Formula; Symmetry; Theory; Volume [Å³ per atom]; experiment
BiSbSe₂Te; R3m; PBE+D3(BJ); 28.9; -
AlB2-type YB₂; -; MACE-MPA-0 (machine-learned potential); 11.9; volume 12.12 Å³/atom (diffraction)